Ru5Pb3 (Cmmm, no. 65) was studied in PBEsol (remark: without LO-TO splitting), where its ω_max(Γ) equals 196 cm-1. NiAl5 (I4/mcm, no. 140) was studied in SevenNet-l3i5 (machine-learned potential), where its minimum optical phonon frequency ω_min at the Γ point (imaginary modes negative) equals 105.3 cm-1. Mo2TiTe6 (R-3) was studied in r2SCAN (remark: doubtful: a missing or small moment may come from starting with too little spin, or none), where its DOS near EF (about ±0.4 eV) equals 0.500 states/eV per atom. Within r²SCAN+D3(BJ)+SOC, HgGaCl4 (P-1, no. 2) is found to have a ΔEf of -1.2 eV atom⁻¹. SbGaTe3 (P21/m, no. 11) was studied in r²SCAN+D3(BJ) (remark: without LO-TO splitting), where its ω_max(Γ) equals 219 cm-1. WSSe (P-3m1, no. 164) (under biaxial strain of -2.4% in the (0001) plane) was studied in r²SCAN+D3(BJ), where its total energy per atom referenced to zero strain equals 20.18 meV atom⁻¹ and its ⟨σ∥⟩ (tension positive) equals -7.209 GPa. Within SCAN, NaAlSe2 (C2, no. 5) (+1.2% [010] uniaxial strain) is found to have a calculated lowest direct bandgap of 3.319 eV. LiNbO3-type magnesium metatitanate was studied in PET-OMat-S (machine-learned potential), where its C44 equals 60.94 GPa, its ν (Hill average) equals 0.290, its polycrystalline longitudinal sound velocity equals 8.132 km s⁻¹, its polycrystalline shear wave velocity equals 4.426 km s⁻¹ and its Debye temperature from elastic wave velocities equals 670.8 K. In the lab, MgTiO3 (R-3) shows a Debye temperature of 687 K (from elastic constants, from the density and sound velocities measured by Liebermann). In the lab, MgTiO3 (ilmenite structure, R-3) shows a longitudinal speed of sound of 8.38 km/s (polycrystal) and a transverse speed of sound of 4.49 km/s (polycrystal). Within LDA, Ga3AlP2Sb2 (P3m1, no. 156) is found to have a DOS near EF (about ±0.2 eV) of 0.053 states/eV per atom. NbVRh2Pt2Zn2 (C222, no. 21) was studied in PBEsol+DMFT, where its highest long-lived on-site d-electron moment in the paramagnetic (PM) phase equals 0.980 μ_B, its largest unscreened (instantaneous) d-shell local moment equals 2.064 μ_B and its quasi-particle mass in units of the bare band mass equals 1.655. Within RPA@r²SCAN, VPd2Zn (P4/mmm, no. 123) is found to have a ΔEf of -0.4 eV atom⁻¹. Ga2B6N5P3 (P3m1, no. 156) was studied in HSE06, where its ΔEf equals -0.3 eV atom⁻¹. Within HISS+SOC, LuAgZn2 (R-3m, no. 166) (same cell size and shape as LaAgZn2) is found to have a calculated band gap of 0.0 eV. rock-salt GaAs (Fm-3m) was studied in r²SCAN+rVV10, where its DOS near EF (about ±0.2 eV) equals 0.516 states/eV per atom and its mean magnitude of the group velocity on the Fermi surface equals 9.305 10⁵ m/s. Within RS-DDH, AgAu2TeSe3I (Cm, no. 8) (uniaxial strain ∥ [001]: +3%, transverse dimensions constant) is found to have a calculated band gap of 1.3 eV. Ba2Ag3In (Cm) was studied in r2SCAN, where its room-temperature resistivity equals 71 μΩ·cm.